Calculated properties

ωB97M-V//ωB97X-D3(BJ) run on the gas-phase dissociative electron attachment e⁻ + BH2(OH) → BH2⁻ + OH (remark: not checked against measurements; a ground state's spin is unsure) finished: thermochemical threshold at 0 K = 6.25 eV
r²SCAN+rVV10 run on substrate-free HfO2 film 5 cation layers thick, cut parallel to the (111) plane of the monoclinic P21/c crystal, adsorbate density 6 H2O/49 Å² on each face (remark: not checked against measurements) finished: layer-averaged bond length for cation layer 1 (layer 1 outermost, both faces averaged) = 2.128 angstrom, layer-averaged bond length for cation layer 2 (layer 1 outermost, both faces averaged) = 2.121 angstrom, layer-averaged bond length for cation layer 3 (layer 1 outermost, both faces averaged) = 2.123 angstrom
rev-vdW-DF2//r²SCAN+rVV10 run on β-Ga2O3 (010), clean surface, ligand transfer O* + SF4 → O-SF3* + F*, which hands F to a top Ga atom (originally bonded to 3 O), surface area of 1.37 nm² per cell (remark: not checked against measurements; the surface is metastable, as it has a lower form) finished: energy of the product relative to the separated reactants = -1.94 eV
DFT (r2SCAN) run on N on O's site in amorphous In-Ga oxide (In:Ga = 1:5), at an O site originally bonded to Ga at 1.89 Å, Ga at 1.93 Å, Ga at 2.06 Å, Ga at 2.28 Å, Fermi level at the conduction band minimum, against ½N2 and ½O2 (remark: a learned potential made the glass; not checked against measurements, and a related check on crystals missed; one site in one model; includes a lasting rearrangement of the glass) finished: defect formation energy, q = +1 = 6.36 eV
rev-vdW-DF2 with HSE06 band edges run on Si2CN4 (space group Aea2), interstitial Li, with the pure elements as reservoirs (remark: a lower state may be missing; not checked against measurements) finished: E_form (EF at midgap) = -0.95 eV, equilibrium charge state for a mid-gap Fermi level = 1 e
harmonic transition-state theory on r²SCAN+rVV10//rev-vdW-DF2 run on elementary step CCHCHO* + O* → CCHCO* + OH* on Ru(0001) (remark: the same calculation in rev-vdW-DF2 missed its lab check on barriers) finished: log10 of the forward reaction rate per site in s⁻¹ at unit coverages and 200 °C = -3.8, log10 of the forward reaction rate per site in s⁻¹ at unit coverages and 300 °C = -0.9, log10 of the forward reaction rate per site in s⁻¹ at unit coverages and 400 °C = 1.1, log10 of the backward rate constant in site⁻¹ s⁻¹ at 300 °C and unit coverages = 3.4
DFT (LDA) run on anatase TiO2 supercell of 16 formula units with 1 Ti replaced by Sr and 2 H added interstitially, stress-free C2 structure, lowest-energy arrangement identified, parent anatase axes, a ≤ b (remark: the same calculation in r2SCAN+rVV10 missed its lab check) finished: a-axis soft-mode frequency = 260 cm-1, soft-mode frequency along the b axis = 260 cm-1, polar soft-mode frequency ωSM along c = 331 cm-1, soft-mode dielectric strength normalised to the sum over all polar phonons (E ∥ a) = 0.22, relative weight of the soft mode in the phonon part of the permittivity (E ∥ b) = 0.22, soft-mode fraction of the ionic dielectric constant along c = 0.10
DD-r²SCAN run on InGaZnO4 (space group P2/m), W on In's site, with its cations ordered, on the In site with 6 O neighbours at a mean 2.19 Å, net spin 1 μB at charge +2 and 2 μB at charge +1 finished: (2+/+) charge transition level above the VBM = 3.06 eV, (2+/+) charge transition level below the CBM = 1.03 eV
PBE0-D3(BJ)//ωB97X-D3(BJ) run on gas-phase dissociation HiPr-fmd → (CH3)2CHNHCHNC(CH3)2 + H, parent molecule: N,N'-diisopropylformamidine (remark: not checked against measurements) finished: dissociation energy at 0 K = 3.37 eV
transition-state theory on ωB97M-V//r²SCAN+rVV10 (no better than guessing on published processes) run on amorphous MoO3 with 4.1 OH per nm² (a model of molybdenum's native oxide) versus amorphous SiO2 with 4.1 OH per nm², initial uptake of MoOCl4 with no inhibitor, precursor at 10 Pa (remark: r2SCAN+rVV10 missed its lab check on sticking probabilities; first steps on ideal surfaces, not a film's selectivity; one patch of a glass that a learned potential made; the limits are for a further step that takes 1 s or no time; the slab has a lower form; this approach missed its lab check on selectivity; uptake on oxidised Mo is rough) finished: lower bound of log10 of the oxidized-Mo-to-SiO2 uptake-rate ratio at 250 °C = -8.8, lower bound of log10 of the oxidized-Mo-to-SiO2 uptake-rate ratio at 400 °C = -9.7, lower bound of log10 of the oxidized-Mo-to-SiO2 uptake-rate ratio at 550 °C = -10.2, log10(rox-Mo/r_SiO2) upper bound (250 °C) = -2.7, log10(rox-Mo/r_SiO2) upper bound (400 °C) = -2.0, log10(rox-Mo/r_SiO2) upper bound (550 °C) = -1.5
DD-PBE0 on HSE06 geometries run on α-quartz SiO2 (space group P3221), N on O's site next to interstitial F, charge +1, spin 1/2, about C1 symmetry, nucleus: O with 2 Si at 1.58 to 1.64 Å, 2.63 Å from the atom with the most spin finished: Fermi contact hyperfine coupling a_iso of ¹⁷O = -4.93 MHz, ¹⁷O dipolar hyperfine coupling T (A∥ = a_iso + 2T) = -3.19 MHz, nuclear quadrupole coupling constant of ¹⁷O = -5.00 MHz, spin density integrated over the atom's Voronoi cell = 0.015 electrons
HSE06 on r²SCAN+rVV10 geometries run on Te-alloyed polar Pca2₁ Hf0.5Zr0.5O2 with Te on 6.25% of cation sites, zero pressure, single Hf15Zr15Te2O64 SQS realization, uniform (no nucleation or domain walls) switching via Pbcm with through-plane O displacement past the cations finished: calculated energy band gap (at the transition state) = 4.59 eV
HSE06-D3(BJ)//r²SCAN+rVV10 with a CCSD(T) cluster correction run on F-Si(111) surface with each top Si atom singly terminated, etch step (*Si)3SiF + HCl(g) → (*Si)2SiClF + *SiH (HCl breaking the Si-Si back bond), simulation cell of 1.15 nm² (remark: r2SCAN+rVV10 missed its lab check on barriers) finished: forward barrier from the adsorbed state = 2.22 eV, ETS (relative to separated reactants) = 2.13 eV, reverse barrier height = 2.16 eV, ΔE‡_overall (maximum of Ej − Ei with state j after state i) = 2.22 eV
r²SCAN-D4//ωB97X-D3(BJ) run on gaseous GeH2Cl, name: chlorogermyl radical (remark: not checked against measurements) finished: vertical ionization energy = 9.03 eV, adiabatic ionisation potential (AIP) = 8.11 eV, vertical EA = 1.42 eV, EA_ad = 2.23 eV, VDE (anion) = 2.79 eV
DFT (LDA) run on Pca2₁ Hf0.25Zr0.75O2, no applied stress, one SQS realization with cell contents Zr24Hf8O64 finished: lattice parameter a = 5.206 angstrom, lattice constant b = 5.007 angstrom, cell parameter c = 5.022 angstrom
hybrid DFT (HSE06) run on monoclinic As2Se3, P_Se, Wyckoff 4e, CN = 2 (As), ⟨d⟩ = 2.41 Å, μ = μ(pure element) for each species (remark: not checked against measurements) finished: E_form (EF at midgap) = 1.29 eV, equilibrium charge state for a mid-gap Fermi level = -1 e, E_form at the VBM (q = +1) = 0.35 eV, E_form at the VBM (q = -1) = 2.32 eV
optB88-vdW//rev-vdW-DF2 run on surface reaction Ni(C2H5)Cl_ads → Ni(C2H4)Cl_ads + H_ads on NiAl(110), Al/Ni termination (remark: this method puts whole depositions too far uphill) finished: surface reaction energy ΔE, each adsorbate in its own cell = -0.12 eV
rev-vdW-DF2 run on one Y atom on a free-standing pristine TaS2 monolayer with the trigonal prismatic 1H structure, activated state for permeation through the membrane finished: deformation energy, E_def, of the 2D sheet = 6.27 eV
RPBE//rev-vdW-DF2 run on reaction 1/2 Mo3Si(s) + MoOCl4(g) → 2 MoCl2(s) + 1/2 SiO2(s) + 1/2 Mo(s) (remark: this method missed its lab check, putting depositions too far uphill) finished: ΔE_rxn (electronic) = -2.03 eV, reaction free energy at 200 °C with each gas at 1 bar = -0.84 eV, reaction free energy at 300 °C with each gas at 1 bar = -0.61 eV, reaction free energy at 400 °C with each gas at 1 bar = -0.38 eV
HSE06 (partly with r²SCAN force constants) + T-matrix and Boltzmann transport run on C (space group Fd-3m), Mn on C's site, charge +1, 2 unpaired electrons, no free-carrier scattering, 1e20 defects/cm³ (remark: the same calculation in r2SCAN missed its lab check on dopants that give free carriers; leaves out scattering by the defect's spin or reorientation; from a small supercell, whose images affect the defect strongly) finished: drop in κ_lat at T = 300 K = 76 %, 1/κ_defective − 1/κ_pristine at 300 K = 1.2 m K/kW
rev-vdW-DF2 run on reaction Si(CH3)3(N(CH3)2)* → Si(CH3)2(N(CH3)2)* + CH3* on Mo(110) finished: stretched Si-C bond length in the TS geometry (bond breaking) = 1.98 angstrom, modulus of the imaginary harmonic frequency of the transition structure on a rigid slab = 104 cm-1, Bader charge on the adsorbate in the transition state (net) = -0.40 e, zero-point energy correction to the forward activation energy = -0.05 eV
rev-vdW-DF2 run on surface reaction Rh(C2H5)(PF3)2_ads → Rh(C2H4)(PF3)2_ads + H_ads on RhAl(110), Al/Rh termination finished: stretched C-H bond length in the TS geometry (bond breaking) = 1.61 angstrom, modulus of the imaginary harmonic frequency of the transition structure on a rigid slab = 948 cm-1, Bader charge on the adsorbate in the transition state (net) = -0.95 e, zero-point energy correction to the forward activation energy = -0.17 eV
rev-vdW-DF2 run on H2S adsorbed on bare Pd(111), coverage 0.95 per nm², intact (remark: the same calculation in r2SCAN+rVV10 missed its lab check) finished: binding energy to the surface (negative if bound) = -0.96 eV
HSE06 on r²SCAN geometries run on non-crystalline In-Zn oxide of metal composition In:Zn = 5:1, O atom (bonded to 4 In; 3.13 Å from the defect) at an O vacancy holding one H (charge +1; as H on metal; the missing O was bonded to 4 In and 1 Zn; nearest metals Zn at 1.9 Å, In at 2.4 Å, In at 2.6 Å, In at 2.8 Å and In at 2.8 Å) (remark: such values missed their lab check; a learned potential made the glass) finished: C_Q (e²qQ/h) of ¹⁷O = 1.52 MHz
detailed balance with unit sticking on rev-vdW-DF2 run on Ir(C2H4)2Cp adsorbed on Al/Ir-terminated IrAl(110) (remark: this method missed its lab check on binding energies) finished: log10(k_des/s⁻¹) at 200 °C = 11.1, log10(k_des/s⁻¹) at 300 °C = 12.1, log10(k_des/s⁻¹) at 400 °C = 12.8
CCSD(T)//ωB97X-D3(BJ) run on gas-phase dissociative ionization e⁻ + AsH2(NHMe) → AsH2 + NHMe⁺ (rearranged) + 2 e⁻ (remark: not checked against measurements) finished: thermochemical threshold at 0 K = 8.47 eV
r²SCAN+rVV10 run on Pd adatom on freestanding perfect graphene, biaxially stretched by 4%, at the relaxed adatom position (remark: this method missed its lab check) finished: out-of-plane distance from the centre plane of the sheet = 2.03 angstrom
DD-PBE0 on HSE06 geometries run on cassiterite (SnO2), Va_Sn, charge -2, spin 1, about Ci symmetry, nucleus: Sn with 6 O at 2.02 to 2.08 Å, 2.07 Å from the atom with the most spin, mean of 2 alike (remark: this charge is never the stable one) finished: spin density integrated over the atom's Voronoi cell = -0.006 electrons
ωB97M-V//ωB97X-D3(BJ) run on the gas-phase dissociative electron attachment e⁻ + CoBr(CO)2 → CoBr(CO)⁻ + CO (remark: not checked against measurements; spin-contaminated) finished: thermochemical threshold at 0 K = -0.82 eV
RPBE run on CdPd (space group P4/mmm, tetragonal) finished: lattice parameter a = 3.1013 angstrom, cell parameter along the c axis = 3.7606 angstrom; vs experimental value: a = 3.028, c = 3.631 Å (diffraction)
DFT (r2SCAN) run on nitrogen incorporated in place of oxygen in the amorphous In2O3 network, at the position of a host O atom formerly bound to In (2.02 Å), In (2.10 Å) and In (2.16 Å) (remark: a learned potential made the glass; not checked against measurements, and a related check on crystals missed; one site in one model; in a larger cell the conduction band may take its electrons) finished: (+/-) charge transition level above the VBM = 1.09 eV
r²SCAN+rVV10 run on single rhenium adatom on suspended monolayer SnS2 (1T polytype) without defects, activated state for permeation through the membrane finished: deformation energy, E_def, of the 2D sheet = 6.25 eV